{"compound": "CsRbNi2Cl6", "space_group": "P-6m2", "method": "PBE", "remark": "doubtful", "electron band mass [m_e]": 3.53}
{"compound": "ordered Hf₀.₂₅Zr₀.₅Ti₀.₂₅N", "space_group": "Pmm2, no. 25", "system": "neutral nitrogen monovacancy (site 1 of 4), supercell size: 32 atoms, reference: pure elements", "method": "r²SCAN", "formation energy [eV]": 3.61}
{"compound": "TaWC(11-20)", "space_group": "P3m1, no. 156", "system": "9.2 Å thin film", "method": "PET-OMAD-S (machine-learned potential)", "surface energy σ [J/m2]": 3.61}
{"compound": "SnSi7", "space_group": "P3m1", "method": "WC", "DOS near E_F (about ±0.4 eV) [states/eV per atom]": 0.095}
{"compound": "ordered SnS₁.₅Te₀.₅", "space_group": "R-3m, no. 166", "system": "neutral interstitial hydrogen atom, 24-atom supercell", "method": "PBEsol", "computed energy of the lowest unoccupied state relative to the highest occupied state [eV]": 0.000}
{"compound": "HfGeSi₂O₈", "space_group": "C2, no. 5", "system": "neutral oxygen monovacancy (2-fold site), 24-atom supercell", "method": "HSE06@PBE", "remark": "doubtful", "computed largest E_g near the Fermi energy [eV]": 2.012}
{"compound": "AcH₂ (actinium dihydride)", "space_group": "Fm-3m, no. 225", "method": "r²SCAN", "DOS near E_F (about ±0.4 eV) [states/eV per atom]": 0.279}
{"compound": "CoNiGeSi(100)", "space_group": "P2₁, no. 4", "system": "13.7 Å thin film", "method": "PBE", "DOS near E_F (about ±0.2 eV) [states/eV per atom]": 0.550}
{"compound": "Mg2PCl", "space_group": "P-6m2", "method": "HSE06", "computed largest E_g near the Fermi energy [eV]": 2.034, "computed energy of the lowest unoccupied state relative to the highest occupied state [eV]": 2.034}
{"compound": "AgTaS₃", "space_group": "Cmcm, no. 63", "system": "molybdenum substituting for tantalum, 1 out of 6", "method": "PBEsol", "DOS near E_F (about ±0.4 eV) [states/eV per atom]": 0.148}
{"compound": "cubic cadmium sulfide(110)", "space_group": "F-43m, no. 216", "system": "14.6 Å thin film", "method": "PBE", "EA [eV]": 4.56, "experimental value": "CdS (P63mc): electron affinity 4.5 eV"}
{"compound": "rutile-type zirconia", "method": "rigid-ion Morse (force field)", "atomic volume [Å^3/atom]": 12.8, "experimental value": "ZrO2 (P21/c): volume 11.88 Å³/atom (diffraction)"}
{"compound": "Hf₂TiSe₆", "space_group": "C2/m, no. 12", "system": "2D sheet, 1 layer thick", "method": "PBE+D3(BJ)", "remark": "doubtful", "DOS near E_F (about ±0.2 eV) [states/eV per atom]": 0.132}
{"compound": "CoNiSi₄", "space_group": "P4/mmm, no. 123", "system": "copper substituting for nickel, 1 out of 4", "method": "PBEsol", "substitutional energy [eV]": 1.67}
{"compound": "Cd₃Se₂Te(11-20)", "space_group": "P3m1, no. 156", "system": "4.5 Å thin film", "method": "HSE06@PBE", "E_vac − E_VBM [eV]": 6.16}
{"compound": "GaAlBAs₃", "space_group": "P3m1, no. 156", "system": "neutral aluminum-on-gallium antisite, supercell size: 24 atoms, reference: pure elements", "method": "SCAN", "remark": "doubtful: it includes the strain energy of another functional's geometry", "formation energy [eV]": -0.40}
{"compound": "SnMoS₄", "space_group": "P-6m2, no. 187", "system": "with +2.4% equibiaxial strain applied parallel to (0001)", "method": "LDA", "computed energy of the lowest unoccupied state relative to the highest occupied state [eV]": 0.000}
{"compound": "AgCu₇PbN₃", "space_group": "Cm, no. 8", "system": "pair in the close arrangement", "method": "PBE", "remark": "doubtful: it includes the strain energy of another functional's geometry", "energy change ΔE on forming the pair from isolated defects [eV]": -1.296}
{"compound": "ordered Sn₀.₅Si₀.₅HfO₄", "space_group": "Pmmm, no. 47", "method": "PBE", "lattice constant a [Å]": 3.107, "unit cell dimension b [Å]": 6.649, "unit cell dimension c [Å]": 6.752}
{"compound": "ordered SnS₁.₇₅Se₀.₂₅", "space_group": "Pm, no. 6", "system": "2D sheet, 2-layer-thick film", "method": "optB88-vdW", "remark": "doubtful", "EA [eV]": 5.45}
{"compound": "spinel cadmium chromium sulfide", "system": "platinum substituting for chromium, 12.5% Pt-doped", "method": "PBEsol", "lattice constant a [Å]": 10.15, "average distance from the dopant site to its 6 nearest neighbors [Å]": 2.417, "change in cell volume per atom [%]": 0.188}
{"compound": "ordered YSc₁.₅In₀.₅N₃", "space_group": "Cm, no. 8", "method": "PBE", "electron band mass [m_e]": 0.34}
{"compound": "GaAl₂Sb₃", "space_group": "P3m1, no. 156", "system": "silicon substituting for antimony (next to 1 Al and 3 Ga), 1 out of 12", "method": "PBE+D3(BJ)", "substitutional energy [eV]": 0.88}
{"compound": "Mg₂YLu₃", "space_group": "C2, no. 5", "method": "PBEsol", "ρ [g cm⁻³]": 6.857, "⟨d_NN⟩ [Å]": 3.306, "lattice constant a [Å]": 10.10, "unit cell dimension b [Å]": 5.775, "unit cell dimension c [Å]": 6.457, "β angle of the conventional unit cell [°]": 121.6}